the Ti2V2O7(011) surface [No. 2] was studied in r2SCAN, where its surface energy equals 1.12 J/m2.
Within AMSET (on r2SCAN's bands), ordered CdTe0.25S0.75 [No. 215] (wavelength: 670, thickness: 2500, diameter: 30, bias: 5, gap: HSE06, bands: semilocal) is found to have a mobility of electrons in the photodiode of 361.2 cm²/(V s) and a mobility of holes in the photodiode of 23.1 cm²/(V s).
Within r2SCAN, the (01-11) surface of Mg6Sn2Ge [P-3m1] is found to have an ionization energy of 3.37 eV.
Within r2SCAN, CdSiAsP [No. 9] is found to have a bulk modulus of 75 GPa.
Within HSEsol, ordered Mg0.2Zn0.8Te [No. 82] is found to have a static dielectric constant of 9.3.
Within r2SCAN, Cu2HgIn2S5 [No. 5] is found to have a bulk modulus of 69 GPa.
Within HSE06, ScIn3S6 [I41/amd] is found to have a theoretical least direct gap of 1.88 eV, a theoretical band gap with spin-orbit coupling of 1.80 eV, a density of 4.08 g/cm³ and an energy above competing phases of 20 meV/atom.
Experiment gives V4O9 (Pnma) a volume of 11.76 Å³/atom (diffraction). V4O9 [No. 62] was studied in r2SCAN, where its volume equals 11.6 Å³/atom.
Within r2SCAN, scandium tungstate [No. 60] is found to have a theoretical Kane energy of the transition across the least direct gap of 0.21 eV.
Within r2SCAN+rVV10, AgCuZnSiTe4 [I-4] is found to have a bulk modulus of 55 GPa.
Within r2SCAN, YTa3O9 [No. 11] is found to have a lattice thermal conductivity along a at 300 K by the Boltzmann equation in r2SCAN of 4.58 W/(m K), a lattice thermal conductivity along b at 300 K by the Boltzmann equation in r2SCAN of 8.20 W/(m K), a lattice thermal conductivity along c at 300 K by the Boltzmann equation in r2SCAN of 4.84 W/(m K), a free path beyond which half of the heat is carried at 300 K by the Boltzmann equation in r2SCAN of 20.8 nm, a mean lattice thermal conductivity with one isotope of each element at 300 K by the Boltzmann equation in r2SCAN of 5.87 W/(m K) and a share of the heat-carrying phonons' scattering that is by four-phonon collisions at 300 K by the Boltzmann equation in r2SCAN of 6.1 %.
K2V3O8 [No. 100] was studied in r2SCAN+DMFT at 600 K with no U on the anions, where its photon energy at which an insulator's absorption reaches 5 per μm by DMFT equals 2.0 eV, its solar absorptance of an insulator's 200 nm film by DMFT equals 39 %, its absorption coefficient at 633 nm by DMFT equals 5.0 per μm and its reflectance at 633 nm by DMFT equals 12 %.
Within HSE06, double perovskite LiLa2NbO6 is found to have a static dielectric constant of 34.9.
NaInSnO4 [Pmc21] was studied in HSE06, where its theoretical band gap equals 3.41 eV.
LiLa2OsO6 [No. 14] was studied in Meep, on r2SCAN with the gap of HSE06, where its wire-grid extinction ratio at 193 nm equals 7.3 dB and its wire-grid transmittance at 193 nm equals 64 %.
Within r2SCAN, the Lu2Pd3Ga(0001) surface [No. 164] is found to have a work function of 4.50 eV.
RbSn3As3 [Pnma] was studied in perturbation theory (r2SCAN), where its electronic permittivity, as AMSET was given it equals 11.3.
Pr6MoO12 [No. 148] was studied in r2SCAN, where its lattice thermal conductivity along a at 300 K by the Boltzmann equation in r2SCAN equals 2.86 W/(m K), its lattice thermal conductivity along b at 300 K by the Boltzmann equation in r2SCAN equals 2.86 W/(m K), its lattice thermal conductivity along c at 300 K by the Boltzmann equation in r2SCAN equals 3.64 W/(m K), its free path beyond which half of the heat is carried at 300 K by the Boltzmann equation in r2SCAN equals 40.1 nm, its mean lattice thermal conductivity with one isotope of each element at 300 K by the Boltzmann equation in r2SCAN equals 3.12 W/(m K) and its share of the heat-carrying phonons' scattering that is by four-phonon collisions at 300 K by the Boltzmann equation in r2SCAN equals 6.6 %.
Within Boltzmann equation in PET-MAD, on a structure that the potential relaxed and DFT didn't, Y2O2(O2) [C2/m] (temperature: 300) is found to have a share of the lattice thermal conductivity that is tunnelling between modes at 300 K by the Boltzmann equation in a learned potential of 1.07 %, a share of the heat-carrying phonons' scattering that is by four-phonon collisions at 300 K by the Boltzmann equation in a learned potential of 3.9 %, a free path beyond which half of the heat is carried at 300 K by the Boltzmann equation in a learned potential of 35.9 nm, a lattice thermal conductivity along a at 300 K by the Boltzmann equation in a learned potential of 18.58 W/(m K), a lattice thermal conductivity along b at 300 K by the Boltzmann equation in a learned potential of 18.05 W/(m K) and a lattice thermal conductivity along c at 300 K by the Boltzmann equation in a learned potential of 14.45 W/(m K).
MgCu2-type lanthanum dialuminide was studied in r2SCAN+rVV10, at 300 K with vibrations, where its volume at 300 K with vibrations by r2SCAN equals 22.49 Å³ per atom.
the Mn5B6(111) surface [No. 65] was studied in r2SCAN, where its surface energy equals 2.40 J/m2.
Within r2SCAN, Li2SnGeS4 [I-42m] is found to have a density-of-states mass of the electrons of 1.83 mₑ, a density-of-states mass of the holes of 2.56 mₑ, an electrons' least distance to the next band, among the states near their edge of 0.38 eV, an electron mass in the lightest direction of 0.30 mₑ, an electron mass in the heaviest direction of 0.91 mₑ and a distance from the electrons' edge to the other spin's of 0.00 eV.
Within HSE06, strontium magnesium tantalate [No. 164] is found to have a theoretical least direct gap of 5.12 eV.
In4SbS8 [No. 8] was studied in PBEsol, where its shear modulus equals 13 GPa and its Young's modulus equals 35 GPa.
Within Boltzmann equation in r2SCAN+U, ZrVO4 [No. 13] is found to have a share of the lattice thermal conductivity that is tunnelling between modes in r2SCAN+U at 300 K of 5.77 % and a mean width of the phonons, as a share of their frequency, in r2SCAN+U at 300 K of 1.8 %.
Within r2SCAN, ditungsten nitride [No. 194] is found to have a redness a* less yellowness b* of -4.7.
Ba3Ga2Sb4 [No. 62] was studied in HSEsol, where its theoretical least direct gap equals 0.63 eV, its density equals 5.68 g/cm³ and its energy above competing phases equals 44 meV/atom.
YThAs2 [No. 166] was studied in linear response in r2SCAN, where its electron-phonon coupling λ equals 0.25.
cubic double perovskite Sr2AlSbO6 was studied in r2SCAN with independent particles and HSE06's gap, at long wavelengths, where its long-wave birefringence by independent particles equals 0.000 and its long-wave refractive index by independent particles equals 1.86.
K4Nb15O24 [No. 12] was studied in r2SCAN, where its density equals 5.71 g/cm³, its energy above competing phases equals 39 meV/atom, its cohesive energy equals 6.40 eV/atom and its states at Fermi level equals 0.23 per eV per atom.
Within r2SCAN, lithium niobite [No. 194] is found to have a theoretical least direct gap of 1.84 eV.
Within r2SCAN, C15 HfW2 [Fd-3m] is found to have a bulk modulus of 231 GPa.